First-principles data

| compound | space group | case | theory | remark | magnetic moment [μB/atom] | experiment |
|---|---|---|---|---|---|---|
| TaRuFeIn | F4̄3m, No. 216 | on the lattice of TaRuFeAl | r2SCAN+rVV10 | - | 0.00 | - |
| Sm4SbSe3 | I4/mmm | - | r2SCAN meta-GGA | - | 2.87 | - |
| AgFeTi3O8 | Cm | - | r2SCAN meta-GGA | - | 0.00 | - |
| PdCo₂PtIn₂ | P3m1, No. 156 | - | HSE06 hybrid DFT | doubtful: the cells may differ in a second way, such as a distortion that only some of them made, so their differences needn't come from the stated change | 0.66 | - |
| LaYMn₄Si₄ | Cmmm, No. 65 | - | HSE06 hybrid DFT | - | 1.60 | - |
| CoNiIr | P3m1, No. 156 | - | DFT (PBEsol) | - | 0.82 | - |
| Pd4Ni3Ga | I4/mmm | - | DFT-LDA | - | 0.29 | - |
| MnRu2Ga | R-3m | -0.75% biaxial strain in the (10-10) plane | DFT (PBEsol) | - | 0.00 | - |
| Mg₄ZrNbFe₂Rh₈ | I4/mmm, No. 139 | - | r2SCAN meta-GGA | - | 0.57 | - |
| VMoS₂Te₂ | R3m, No. 160 | on the lattice of WMoS2Te2 | HSE06+D3(BJ) | - | 0.17 | - |
| Fe₃CoPdMn | P3m1, No. 156 | at 10 GPa | DFT (PBEsol) | - | 1.77 | - |
| La₂NiSe₄ | Fmmm, No. 69 | - | r2SCAN meta-GGA | - | 0.00 | - |
| Ir₂CoNiAl₄ | P4mm, No. 99 | - | HSE12 | - | 0.18 | - |
| Sc2FeVO6 | R3 | -0.8% biaxial strain in the (0001) plane | HSE06 hybrid DFT | - | 0.70 | - |
| LaMn₂Sn₂ | I4/mmm, No. 139 | - | MS-PBEl | not the ground state | 1.53 | - |
| Sn₂MnSe₃S₃ | Cm, No. 8 | +1.5% biaxial strain in the (001) plane | HSE06 hybrid DFT | - | 0.33 | - |
| MnTiF₆ | P1̄, No. 2 | -3% biaxial strain in the (010) plane, other dimensions held | DFT (PBEsol) | - | 0.00 | - |
| SrV₁₀O₁₅ | Cmce, No. 64 | +3% uniaxial strain along [010] | optB88-vdW | - | 0.23 | - |
| rhombohedral LaFeO₃ | - | +1% uniaxial strain along [11-20] | DFT-LDA | doubtful: the cells may differ in a second way, such as a distortion that only some of them made, so their differences needn't come from the stated change | 0.79 | unstrained LaFeO3 (orthorhombic perovskite, Pnma): saturation moment per atom = 0.0088 μB (single crystal, in a saturating field, weak ferromagnetic moment of canted antiferromagnet, bulk) |
| Ca₃Fe₂O₅Br₂ | I4/mmm, No. 139 | -4.5% biaxial strain in the (001) plane | OFR2 | - | 0.58 | - |
| MnAu | Pm3̄m, No. 221 | - | DFT (PBEsol) | - | 0.00 | - |
| face-centered cubic Ni | - | +1.5% uniaxial strain along [111], other dimensions held | r2SCAN+SOC | - | 0.72 | unstrained Ni (Fm-3m): saturation moment per atom = 0.62 μB (0 K) |
| CaVO₂ | C2/m, No. 12 | - | TASK | - | 0.00 | - |
| MnFePd2Ni4 | P4/mmm | +1% biaxial strain in the (001) plane | optB88-vdW | - | 1.20 | - |
| Mn₂IrCo₂PdGa₂ | P4̄m2, No. 115 | - | optB86b-vdW | - | 1.14 | - |
| Sc₂Fe₂CoAl | C2/m, No. 12 | - | TM | - | 0.60 | - |
| MnPt₃ | P4/mmm, No. 123 | +0.8% biaxial strain in the (001) plane | r2SCAN meta-GGA | - | 0.00 | MnPt3 (Pm-3m): net moment = 1.01 μB/atom (give or take 0.08, on a bulk sample) |
| PtCoSn | C2/m, No. 12 | on the lattice of PtCoGa | DFT (PBEsol) | - | 0.14 | - |
| ErAgTe₂ | P4̄2₁m, No. 113 | at 4 GPa | r2SCAN meta-GGA | - | 0.75 | - |
| MnRhCoAl | P4̄2m, No. 111 | - | DFT-LDA | - | 1.01 | - |
| Ti | Pm3̄n, No. 223 | - | mTASK | - | 1.06 | - |
| TiFe₂In | P4/mmm, No. 123 | - | LDA (VWN) | - | 0.24 | - |